Calculated properties

Q: What does PET-OMat-S (machine-learned potential) give for the (001) surface of SrAgVTe3 (P21/m) (9.4 Å film)?
A: The specific surface energy is 0.21 J m⁻².

Q: What does HSE give for Zn2CuGaS4 (I-42m)?
A: The cell volume per atom is 19.4 Å^3/atom.
In experiments on it, the volume is 19.03 Å³/atom (299 K, diffraction).

Q: What does HSE give for the (010) ordered Ga$_{0.5}$Al$_{0.5}$As$_{0.5}$Sb$_{0.5}$ surface (Pmm2, no. 25) (t$_{film}$ = 14.6 Å)?
A: The ionization potential (IP) is 5.08 eV.

Task: estimate the HSE result for the (11-20) surface of Sc4InBiN2 (P-6m2) (4.9 Å film) (remark: doubtful: it includes the strain energy of another functional's geometry).
Answer: specific surface energy 1.30 J m⁻²

Q: What does LDA give for $\mathrm{Sn_{Al}}$ in Al1 Nb2 Zr1 (P4/mmm, no. 123) (1/8 substitution)?
A: The density of states N(E) averaged over approximately E$_F$ ± 0.4 eV is 0.944 states/eV per atom.

Q: What does HSE give for In1 N1 Ti2 (P6$_3$/mmc, no. 194)?
A: The theoretical E$_{gap}$ is 0.00 eV.
In experiments on it, the band gap is 0 eV (Cr2AlC type, a metal, no gap).

Q: What does vdW-DF3-opt2 give for the (10-10) Pt3 Sc2 Sn1 surface (P-3m1, no. 164) (t$_{film}$ = 11.9 Å)?
A: The theoretical E$_{gap}$ is 0.00 eV.

Q: What does PET-OMat-S (machine-learned potential) give for ordered Ca$_2$Cu$_3$Al$_{0.5}$In$_{0.5}$Sn$_4$ (I-42m, no. 121)?
A: The largest normal-mode wavenumber at the simulation cell's Brillouin-zone center is 274.8 cm-1 and the ΔE$_{mix}$ vs. P-4m2 Ca$_2$Cu$_3$AlSn$_4$ and P-4m2 Ca$_2$Cu$_3$InSn$_4$ is -1.184 meV atom⁻¹.

Q: What does PET-OMat-S (machine-learned potential) give for a neutral Fe-on-Ni antisite in L12 Fe3Ni (Pm-3m) (32-atom cell, Ni-rich)?
A: The defect formation energy is 0.36 eV.

Task: estimate the LDA result for the (101) Ba1 Ca1 Sr4 surface (P4/mmm, no. 123) (t$_{film}$ = 13.3 Å).
Answer: density of states N(E) averaged over approximately E$_F$ ± 0.2 eV 1.401 states/eV per atom

Q: What does r²SCAN give for the (110) Al1 C1 Y1 surface (Cmcm, no. 63) (t$_{film}$ = 16.2 Å)?
A: The density of states N(E) averaged over approximately E$_F$ ± 0.2 eV is 0.378 states/eV per atom.

Task: estimate the GGA-PBEsol result for Co1 Cu2 (P2/m, no. 10) (remark: without LO-TO splitting).
Answer: top zone-centre optical mode 278 cm-1

Q: What does GGA-PBEsol give for Cd2 In1 O8 Sc3 (Cm, no. 8)?
A: The bulk modulus B$_0$ is 147 GPa.

Q: What does GGA-PBEsol give for $\mathrm{Cd_{Cr}}$ in Cr1 F5 Mn1 (C2/c, no. 15) (with 16.7% cadmium)?
A: The theoretical max. energy gap near E$_F$ is 0.674 eV and the theoretical E$_{LUMO}$ − E$_{HOMO}$ is 0.000 eV.

Q: What does HSE give for Au1 Ni3 Pt1 Sc1 (R3m, no. 160) (remark: doubtful: the cell and its end members may not have kept one structure)?
A: The ΔE$_{mix}$ vs. F-43m ScNi$_4$Au and F-43m ScPt$_4$Au is -50.40 meV atom⁻¹.

Task: estimate the HSE result for Y substituting for Ra in RaAl2Te4 (I422) (1 in 4) (remark: doubtful).
Answer: energy of substitution 2.57 eV